Simulation summary

Compound & Space group & System & Functional & Remark & Result & observed \\
\hline
YScIr$_2$ & P4/mmm, tetragonal & - & r²SCAN & - & density ρ 11.82 g/cm³; energy relative to the most stable decomposition products 28 meV/atom; crystal binding energy relative to isolated atoms 6.56 eV per atom; density of states at the Fermi level 0.29 per eV per atom & - \\
Si$_4$OCl$_4$ & Amm2, orthorhombic & - & r2SCAN+D4 & - & computed Kane parameter E$_p$ for the transition across the lowest direct bandgap 0.00 eV & - \\
KNaCeTeO$_6$ & R3, rhombohedral & - & HSE & - & computed band gap E$_g$ 3.94 eV & - \\
thorium ditelluride & P4/nmm, tetragonal & - & r2SCAN+rVV10 & - & net magnetic moment μ 0.00 μB/atom & - \\
ZnIBr & Cc, monoclinic & - & HSE & - & computed band gap E$_g$ 4.04 eV & - \\
silver aluminum telluride & I$\bar{4}$2d, tetragonal & temperature: 300 & r²SCAN & - & κ$_L$ along the highest-κ direction at 300 K (r2SCAN, BTE) 1.64 W m⁻¹ K⁻¹; lattice contribution to the thermal conductivity along the least conducting axis at 300 K, calculated by solving the BTE with the r²SCAN functional 1.56 W m⁻¹ K⁻¹; κ$_{ph}$ anisotropy ratio (max/min, 300 K, r2SCAN-BTE) 1.05; r2SCAN-BTE orientationally averaged lattice thermal conductivity at 300 K in the isotopically pure limit 1.62 W m⁻¹ K⁻¹; average frequency-normalised phonon broadening at 300 K at the r2SCAN level 2.5 %; fraction of the phonon thermal conductivity carried by interband tunneling at 300 K (r2SCAN BTE) 5 % & - \\
Na$_2$HfSe$_3$ & C2/c, monoclinic & - & HSE & - & computed band gap E$_g$ 2.44 eV & - \\
BaTaNbO$_6$ & P3c1, trigonal & - & PBEsol, Reuss's bound at 300 K & - & PBEsol Reuss bulk modulus K$_R$ at 300 K 79.6 GPa & - \\
BaP3 & C2/m & - & HSE & - & computed band gap E$_g$ 1.17 eV & - \\
NbS$_2$Cl$_2$ & C2/m, monoclinic & - & HSE & - & computed band gap E$_g$ 2.41 eV & band gap 1.89 eV (single crystal, 298 K, indirect, optical absorption) \\
AlHfF$_7$ & Cmme, orthorhombic & - & DD-r2SCANH with spin-orbit coupling & - & computed band gap E$_g$ 12.02 eV & - \\
Li$_3$VS$_4$ & P$\bar{4}$3m, cubic & - & r2SCAN+rVV10 & - & net magnetic moment μ 0.00 μB/atom & - \\
Cs2PdCl2F3 & I4/mmm & - & r²SCAN & - & formation energy from the elements -2.02 eV per atom & - \\
Th4Os3 & I-43d & - & r²SCAN & - & density ρ 14.37 g/cm³; energy relative to the most stable decomposition products 47 meV/atom; crystal binding energy relative to isolated atoms 7.18 eV per atom; density of states at the Fermi level 0.21 per eV per atom & - \\
Hg3As2O2F8 & P-1 & - & HSE & - & computed band gap E$_g$ 0.89 eV & - \\
titanium nitride iodide & P4$_2$/nmc, tetragonal & - & r2SCAN+D4 & - & density ρ 4.94 g/cm³ & - \\
TlLuF$_6$ & R$\bar{3}$, rhombohedral & - & r²SCAN & - & static k value 7.5 & - \\
CsAuS & Cmcm, orthorhombic & - & r2SCAN+rVV10 & - & dn_avg/dP 50.41 10⁻³ per GPa; largest stress-optical coefficient 35.1 per TPa; largest longitudinal-mode acousto-optic figure of merit 137.93 10⁻¹⁵ s³/kg; maximum n⁷p²/(ρv) for Brillouin scattering 1228.8 10⁻⁹ m² s/kg & - \\
Ni$_2$PdAgN & P4/mmm, tetragonal & - & r²SCAN & - & density ρ 9.48 g/cm³; crystal binding energy relative to isolated atoms 4.15 eV per atom; density of states at the Fermi level 0.474 per eV per atom & - \\
ThGeO4 & I41/amd & - & PBEsol, Reuss's bound at 300 K & - & PBEsol Reuss bulk modulus K$_R$ at 300 K 160 GPa & bulk modulus 184 GPa (zircon, 300 K, high-pressure powder x-ray diffraction) \\
CaAlGe & P-6m2 & - & r²SCAN & - & cell volume per atom 22.8 A^3/atom & - \\
Sr$_2$Mg(BO$_3$)$_2$ & C2/m, monoclinic & - & r²SCAN & - & density ρ 4.23 g/cm³; energy relative to the most stable decomposition products -27 meV/atom; crystal binding energy relative to isolated atoms 6.21 eV per atom & - \\
CaBeI$_4$ & Pmn2$_1$, orthorhombic & - & HSE & - & computed band gap E$_g$ 4.29 eV & - \\
KZn(SO4)F & P4/n & - & r²SCAN & - & net magnetic moment μ 0.00 μB/atom & - \\
LiMnSb & R$\bar{3}$m, rhombohedral & - & r²SCAN & - & splitting between the top two valence bands at the VBM 0.00 eV; minimum interband spacing to the next-higher band over near-edge electron states 0.17 eV; closest approach in energy of the top valence band to the next lower band around the VBM 0.00 eV & - \\
BiNbO4 & I41/a & - & HSE & - & computed band gap E$_g$ 4.02 eV & BiNbO4 (phase not stated): band gap 3.5 eV \\
RbSc(SO$_4$)$_2$ & C2/m, monoclinic & - & HSE06, on the structure from r2SCAN+rVV10, of the electrons alone, at long wavelengths & - & refractive index n (HSE06) 1.557; birefringence Δn calculated with HSE06 0.042 & RbSc(SO4)2 (phase not stated): refractive index 1.553 (single crystal, at 589 nm, greatest principal value) \\
Tl$_2$BaW$_2$O$_8$ & R$\bar{3}$m, rhombohedral & - & r²SCAN & - & formation energy from the elements -2.26 eV per atom & - \\
CaRuN & P4$_2$/mmc, tetragonal & - & r²SCAN & - & formation energy from the elements -0.54 eV per atom & - \\
Lu(NO$_2$)Cl$_2$ & Amm2, orthorhombic & - & rev-vdW-DF2 & - & density ρ 4.07 g/cm³; energy relative to the most stable decomposition products 135 meV/atom & - \\
LaNi2 & I41/amd & - & GGA-PBE & - & density ρ 7.31 g/cm³; energy relative to the most stable decomposition products 19 meV/atom; crystal binding energy relative to isolated atoms 4.90 eV per atom; density of states at the Fermi level 0.93 per eV per atom & - \\
Y$_2$O$_2$(O$_2$) & C2/m, monoclinic & - & HSE & without LO-TO splitting & highest Γ-point phonon frequency 982 cm^-1 & - \\